marcasite-type RuSb2 (Pnnm) by HSE06+D3 → calculated band gap 0.48 eV [expt.: band gap 0.29 eV (marcasite, single crystal, electrical resistivity)]
osmium sesquisilicide (Pbcn, No. 60) by HSE06+D3 → calculated band gap 1.49 eV [expt.: band gap 2.3 eV (orthorhombic)]
Rb₂Zn₃(SeO₃)₄ (P2₁/c, No. 14), r2SCAN-optimized structure by CAM-B3LYP → calculated band gap 8.74 eV
Cs2HgSe2 (Pbam), on the r2SCAN+rVV10 structure by G₀W₀@r2SCAN, plus r2SCAN's shift by spin-orbit coupling → calculated band gap 3.65 eV [expt.: optical gap 2.9 eV (powder, diffuse reflectance onset)]
dolomite calcium magnesium carbonate (R-3, No. 148) by BEEF-vdW → calculated band gap 5.23 eV
β-germanium disulfide by r2SCAN0 → calculated band gap 4.51 eV [expt.: GeS2 (amorphous): optical gap 3.07 eV (298 K, Tauc gap)]
thulium(III) sulfide (Ia-3, No. 206), r2SCAN-optimized structure by r2SCANh (remark: 4f levels left out) → calculated band gap 3.22 eV [expt.: Tm2S3 (cubic): band gap 2.43 eV]
Ca5(PO4)3F (P63/m) by HSE06+D3 → calculated band gap 7.64 eV
BaAl₄Se₇ (Pc, No. 7), using the r2SCAN-rVV10 relaxed structure by r2SCAN0 → calculated band gap 4.32 eV
Sm-211 (BaSm₂CuO₅) by r2SCAN (remark: 4f levels left out) → calculated band gap 1.55 eV
PbCu₂O₂ (C2/c, No. 15) by revPBE → calculated band gap 0.77 eV [expt.: band gap 1.7 eV (powder, optical measurement)]
Aurivillius-phase strontium bismuth niobate (Cmc2₁, No. 36), r2SCAN-optimized structure by G₀W₀@r2SCAN, plus r2SCAN's shift by spin-orbit coupling → calculated band gap 3.99 eV [expt.: band gap 3.43 eV (powder, UV-visible absorption edge)]
sodium hexatitanate (C2/m, No. 12), r2SCAN-optimized structure by r2SCAN+DMFT at 600 K, paramagnetic → calculated band gap 5.10 eV [expt.: band gap 3.5 eV (powder)]
titanium trisulfide (P2₁/m, No. 11), using the r2SCAN-rVV10 relaxed structure by an optimally tuned hybrid → calculated band gap 1.03 eV [expt.: band gap 1.3 eV]
potassium periodate (I4₁/a, No. 88) by HSE06 → calculated band gap 4.59 eV
Ba₆Al₄(B₆O₁₃)(B₆O₁₄)(BO₃)₂ (P-1, No. 2), r2SCAN-optimized structure by G₀W₀@r2SCAN → calculated band gap 7.58 eV
barium manganese arsenide (I4/mmm, No. 139) by revPBE → calculated band gap 0.24 eV [expt.: band gap 0.86 eV (single crystal, infrared transmission)]
empressite (AgTe) by optB86b-vdW → calculated band gap 0.34 eV [expt.: band gap 0.73 eV (orthorhombic)]
Mg2Si (Fm-3m), on the r2SCAN structure by r2SCAN with spin-orbit coupling → calculated band gap 0.43 eV [expt.: band gap 0.77 eV (cubic)]
2-manganese tetraphosphide by rev-vdW-DF2 → calculated band gap 0.44 eV [expt.: MnP4 (monoclinic 8-layer (8L), C2/c): band gap 0.28 eV (single crystal, thermal gap, twice the resistivity activation energy, resistivity vs temperature)]
CdI2-type zirconium diselenide, using the r2SCAN-rVV10 relaxed structure by G₀W₀@r2SCAN → calculated band gap 1.23 eV [expt.: optical gap 1.2 eV (nominal composition, actually Se-deficient, optical measurements)]
vacancy-ordered double perovskite Cs2SnBr6 (Fm-3m), on the r2SCAN+rVV10 structure by HISS → calculated band gap 2.81 eV
Tl₄CdI₆ (P4/mnc, No. 128), using the r2SCAN-rVV10 relaxed structure by an optimally tuned hybrid with spin-orbit coupling → calculated band gap 2.75 eV [expt.: band gap 2.8 eV (direct)]
hexagonal perovskite Ba₅Ta₄O₁₅, r2SCAN-optimized structure by HISS → calculated band gap 5.20 eV [expt.: band gap 3.98 eV (powder, UV-vis diffuse reflectance)]
wurtzite magnesium telluride (P6₃mc, No. 186), using the r2SCAN-rVV10 relaxed structure by mBJ → calculated band gap 3.79 eV [expt.: band gap 3.49 eV (β, wurtzite, direct)]
CsErZnSe3 (Cmcm), on the r2SCAN+rVV10 structure by HSE06 (remark: 4f levels left out) → calculated band gap 3.05 eV [expt.: optical gap 2.56 eV (for the face normal to the 10.9 Å axis, at an unstated temperature, by optical absorption, on a single crystal)]
K₃NaSn₃Se₈ (P4/nbm, No. 125), using the r2SCAN-rVV10 relaxed structure by DD-RSH-CAM with spin-orbit coupling → calculated band gap 2.94 eV [expt.: K3NaSn3Se8 (tetragonal): band gap 2.2 eV]
β-lithium gallate, r2SCAN-optimized structure by G₀W₀@PBE → calculated band gap 5.85 eV [expt.: band gap 5.6 eV (orthorhombic)]
La2Ti2O7 (P21) by HSEsol → calculated band gap 4.48 eV [expt.: optical gap 4.0 eV]
thallium(I) chloride (Pm-3m, No. 221), using the r2SCAN-rVV10 relaxed structure by HSE06, changed by as much as spin-orbit coupling changes the semilocal one → calculated band gap 2.11 eV [expt.: band gap 3.2 eV (single crystal, luminescence excitation spectra)]
SnP₂S₆ (R3, No. 146), using the r2SCAN-rVV10 relaxed structure by mBJ → calculated band gap 1.92 eV [expt.: band gap 2.3 eV (layered rhombohedral R3, single crystal, UV-Vis-NIR transmission)]
Na2B8O13 (P21/c) by r2SCANh → calculated band gap 7.09 eV